LuSnPBr [R3m] | rVV10 | volume: 28.1 Å³/atom
MnFePtNi [P4mm], +1.5% biaxial strain in the (100) plane | DFT (LDA) | volume: 12.1 Å³/atom
Ge5Si [Imm2] | DFT (PBEsol) | volume: 22.4 Å³/atom
AgCr2ReO8 [I-4] | PBE+U | volume: 12.5 Å³/atom
TaCr2CN2 [Amm2] | DFT (r2SCAN) | volume: 9.1 Å³/atom
BaSrZr2O6 [P4/mmm] | DFT (PBE) | volume: 14.8 Å³/atom
B2 PdCu | DFT (r2SCAN) | volume: 13.3 Å³/atom; vs experiment: volume = 13.34 Å³/atom (diffraction)
In5Ga3Te8 [C2] | AM05 | volume: 30.8 Å³/atom
zinc-blende SiGe | PET-OMat-S (machine-learned potential) | volume: 22.0 Å³/atom
Cu6SeS5 [P3m1] | DFT (PBE) | volume: 17.7 Å³/atom
SnSiO4 [P2] | DFT (r2SCAN) | volume: 13.9 Å³/atom
Ti2HfCN2 [I4/mmm] | PET-MAD-S 1.6 (machine-learned potential) | volume: 10.6 Å³/atom
Na6ZnCd2 [C2/m] | PET-MAD-S 1.6 (machine-learned potential) | volume: 28.5 Å³/atom
TiTaAl2 [Pmmm] | DFT (PBEsol) | volume: 16.0 Å³/atom
CsCl-type lithium auride | RPBE | volume: 16.1 Å³/atom
SrCaTi2O6 [P4/mmm] | DFT (PBE) | volume: 12.0 Å³/atom
Pt2PdNiSi4 [Pm], +2% uniaxial strain along [001] | DFT (PBE) | volume: 14.6 Å³/atom
Sn9Si3O16 [C222], -3% biaxial strain in the (001) plane | DFT (r2SCAN) | volume: 13.7 Å³/atom
NaLiC2 [Imm2], +3% biaxial strain in the (010) plane | PW91 | volume: 16.2 Å³/atom
distrontium iridium tetroxide [I4/mmm] | PET-OMat-S (machine-learned potential) | volume: 14.2 Å³/atom; vs experiment: Sr2IrO4 (I41/acd): volume = 13.89 Å³/atom (diffraction)
GaAlCO [P3m1], at 15 GPa | RPBE | volume: 11.5 Å³/atom
indium antimonide [P4/nmm] | PBE+D3(BJ) | volume: 27.6 Å³/atom; vs experiment: InSb (F-43m): volume = 34.12 Å³/atom (diffraction)
c-sodium thiophosphate, +1.5% uniaxial strain along [111] | PET-MAD-S 1.6+D3(BJ) (machine-learned potential) | volume: 20.4 Å³/atom; vs experiment: unstrained Na3PS4 (P-421c): volume = 21.44 Å³/atom (300 K, diffraction)
Al3PAs2 [Imm2] | DFT (PBEsol) | volume: 22.0 Å³/atom